First-principles data

Experimentally, Gd2Si2O7 (P-1) has a volume of 12.29 Å³/atom (diffraction). B-type Gd$_2$Si$_2$O$_7$ was studied in DFT-r2SCAN, where its mean atomic volume equals 12.3 Å³/atom.
BaAuC4 in Pmma (no spin) was studied in r²SCAN+rVV10, where its mean atomic volume equals 16.2 Å³/atom.
trigonal Ti$_2$InN in P-3m1, #164 was studied in DFT-r2SCAN, where its E$_{form}$ equals -1.13 eV atom⁻¹.
Within r²SCAN+rVV10, Cs2PtTe2S in C2/m is found to have a modulus of elasticity in shear of 6 GPa and an E of 17 GPa.
the orthorhombic Sc$_3$TaN$_4$ (201) surface in Cmmm, #65 was studied in r²SCAN+rVV10, where its specific surface energy equals 1.74 J m⁻².
trigonal BeHfN$_2$ in P3m1, #156 was studied in DFT-HSE06, where its theoretical minimum direct band gap equals 3.90 eV.
Within r²SCAN+rVV10, orthorhombic NaCa$_2$Ir$_2$O$_7$ in Cmc2$_1$, #36 is found to have a modulus of elasticity in shear of 58 GPa and an E of 154 GPa.
Within DFT-PBEsol, the monoclinic Ni$_2$GaSi (10-1) surface in P2$_1$/m, #11 (nonmagnetic calculation) is found to have an E$_{vac}$ − E$_F$ of 4.76 eV.
Within DFT-r2SCAN, the monoclinic Y$_2$AlSi (10-1) surface in P2$_1$/m, #11 is found to have a specific surface energy of 0.94 J m⁻².
Within vdW-DF3-opt2, Re1 S8 Ta1 W2 in Cm, monoclinic is found to have a density of 7.62 g/cm3 and a decomposition energy (negative if stable) of -14 meV atom⁻¹.
Within DFT-HSE06, orthorhombic Zn$_3$MoN$_4$ in Pmn2$_1$, #31 is found to have a theoretical VBM–CBM gap of 3.40 eV.
orthorhombic MnAl$_2$O$_5$ in Cmcm, #63 was studied in DFT-r2SCAN, where its net spin moment equals 0.00 μ_B/atom.
Within r²SCAN+rVV10, the (112) surface of Lu3Pd5 in Cmcm is found to have a specific surface energy of 1.66 J m⁻².
Within HSEsol, Sr2InGaO5 in Ima2 is found to have a theoretical VBM–CBM gap of 3.06 eV.
Within DFT-r2SCAN, the orthorhombic Ho$_3$Ga$_5$ (110) surface in Cmcm, #63 is found to have a specific surface energy of 1.25 J m⁻².
η-phase (Nb$_3$Ni$_2$Si) was studied in DFT-r2SCAN, where its E$_{form}$ equals -0.42 eV atom⁻¹.
monoclinic CaLaAlSiN$_4$ in P2$_1$, #4 was studied in DFT-HSE06, where its E$_{form}$ equals -1.34 eV atom⁻¹.
the orthorhombic LiNi$_2$ScO$_4$ (021) surface in Cmmm, #65 was studied in DFT-r2SCAN, where its r2SCAN molecular adsorption energy of H$_2$ equals -0.11 eV.
triclinic Cs$_9$Rb$_{10}$In(N$_3$)$_{20}$ in P1, #1 was studied in DFT-HSE06, where its theoretical VBM–CBM gap equals 4.55 eV.
Within DFT-r2SCAN, tetragonal Sr$_2$La$_2$Cu$_3$O$_{10}$ in I4/mmm, #139 is found to have a mean atomic volume of 12.0 Å³/atom.
Within DFT-r2SCAN, orthorhombic Nb$_2$Ge in Pnnm, #58 is found to have a net spin moment of 0.00 μ_B/atom.
Within DFT-r2SCAN, the monoclinic KBa$_3$ZnTa$_3$N$_8$ (011) surface in P2$_1$/c, #14 is found to have a specific surface energy of 1.11 J m⁻².
Y4Ir2N in Fd-3m was studied in DFT-r2SCAN, where its mean atomic volume equals 19.8 Å³/atom.
Within HSE06+D3, rhombohedral CdInPS in R3m, #160 is found to have a theoretical minimum direct band gap of 1.68 eV, a theoretical electronic band gap E$_g$ with SOC included of 1.64 eV, a density of 4.89 g/cm3 and a decomposition energy (negative if stable) of 14 meV atom⁻¹.